DFT results

- GaAlBSb3 (P3m1): PET-MAD-S 1.6 (machine-learned potential) minimum optical phonon frequency ω<sub>min</sub> at the Γ point (imaginary modes negative) 33.30 cm⁻¹
- monoclinic B<sub>6</sub>N<sub>5</sub>As (Cm): GFN1-xTB (tight binding) B<sub>0</sub> 299 GPa
- NbS2Cl2 (C2/m): DFT-LDA computed E<sub>gap</sub> 1.01 eV [lab value: band gap = 1.89 eV (single crystal, 298 K, indirect, optical absorption)]
- tetragonal ordered In<sub>0.5</sub>Al<sub>0.5</sub>P (P-4m2), +0.5% uniaxial strain along [001]: PBEsol+D3(BJ) volume per atom 22.6 A^3/atom
- marcasite-type OsP<sub>2</sub>: DFT (PBEsol) volume per atom 14.5 A^3/atom [lab value: volume = 14.64 Å³/atom (diffraction)]
- ScGaSe₂Te (R3m, no. 160): PBE+D3(BJ) formation enthalpy -0.93 eV atom⁻¹
- cubic ZnOsYLu (F-43m): DFT (PBE) volume per atom 20.3 A^3/atom
- ZrN (Fm-3m), on the lattice of NbN: SevenNet-l3i5 (machine-learned potential) (remark: without LO-TO splitting) highest optical phonon frequency at Γ 590 cm⁻¹
- rhombohedral LaSbSc<sub>2</sub>O<sub>6</sub> (R32): mBJ computed E<sub>g</sub>^dir 1.645 eV
- trigonal Ge<sub>2</sub>Sc<sub>2</sub>Te<sub>5</sub> (P-3m1), P-3m1 order with 14% unlike pairs: vdW-DF-cx formation enthalpy -0.75 eV atom⁻¹
- orthorhombic MgNaHBr<sub>2</sub> (Pmmm), at 0.5 GPa: GW (G0W0@PBE) computed E<sub>g</sub>^dir 6.048 eV
- Ti4S7Te (Pm), +1% biaxial strain in the (001) plane: PBE+D3(BJ) first-shell Ti bond distance (max.) 2.511 Å, out-of-plane strain ε<sub>⊥</sub> for the (001) orientation -0.905 %
- K₄TiCO₆ (C2, no. 5): DFT (PBEsol) length of lattice vector a 11.84 Å, unit cell dimension b 5.925 Å, unit cell dimension c 6.721 Å, ρ 2.646 g/cm^3, average nearest-neighbor distance 1.887 Å, angle β between the conventional lattice vectors a and c 123.8 deg
- cubic InAgRb<sub>2</sub>Br<sub>6</sub> (Fm-3m), -1.2% biaxial strain in the (001) plane: PET-OMat-S (machine-learned potential) volume per atom 34.0 A^3/atom
- trigonal Hg<sub>3</sub>SeTe<sub>2</sub> (P-3m1): DFT (PBEsol) volume per atom 25.7 A^3/atom
- orthorhombic AuLa<sub>2</sub>Ge<sub>3</sub>Si<sub>3</sub> (Amm2): SevenNet-0 (machine-learned potential) minimum optical phonon frequency ω<sub>min</sub> at the Γ point (imaginary modes negative) -124.7 cm⁻¹
- trigonal ZnHg<sub>2</sub>Pb<sub>3</sub>Te<sub>6</sub> (P3m1): PET-MAD-S 1.6 (machine-learned potential) formation enthalpy -0.30 eV atom⁻¹
- monoclinic W<sub>3</sub>Ta<sub>3</sub>C<sub>5</sub> (Cm), on the lattice of Hf3W3C5: DFT (PBEsol) computed E<sub>gap</sub> 0.00 eV
- NbMoS4 (P-6m2), +1% uniaxial strain along [1-100], other dimensions held: GFN1-xTB (tight binding) density of electronic states g(E) within roughly 0.2 eV on either side of the Fermi level 0.751 states/eV per atom, E<sub>strain</sub> 0.768 meV/atom, σ (uniaxial, tension positive) 1.261 GPa
- orthorhombic Mo<sub>2</sub>W<sub>2</sub>NbSi<sub>10</sub> (Fmmm), +0.8% biaxial strain in the (100) plane: DFT (PBEsol) computed E<sub>gap</sub> 0.00 eV
- monoclinic Ga<sub>5</sub>InN<sub>4</sub>As<sub>2</sub> (Cm): MACE-MPA-0 (machine-learned potential) B<sub>0</sub> 78 GPa
- orthorhombic W<sub>6</sub>TaTi (Pmmm), +1.6% biaxial strain in the (001) plane: DFT (r2SCAN) computed E<sub>gap</sub> 0.00 eV
- hcp Y (P6<sub>3</sub>/mmc): DFT (PBEsol) length of lattice vector a 3.594 Å, unit cell dimension c 5.590 Å, ρ 4.722 g/cm^3, average nearest-neighbor distance 3.481 Å, shortest Y–neighbor distance in the first coordination shell 3.481 Å, first-shell Y bond distance (max.) 3.594 Å [lab value: a = 3.648, c = 5.732 Å (α-Y, Mg type), density = 4.472 g/cm³ (293 K)]
- InAs: SevenNet-l3i5+D3(BJ) (machine-learned potential) (remark: without LO-TO splitting) highest optical phonon frequency at Γ 202 cm⁻¹ [lab value: highest zone-centre phonon = 218.7 cm⁻¹ (zinc blende, 300 K, micro-Raman backscattering)]